Computed values

BaCuSF (P4/nmm, No. 129) | BLYP | calculated minimum direct energy gap: 1.50 eV [measured: optical gap 3.2 eV (at about 300 K)]
BiVO2(SeO3)2 (P21/c), on the r2SCAN structure | B3LYP (remark: it relaxed far from the starting structure) | calculated minimum direct energy gap: 4.00 eV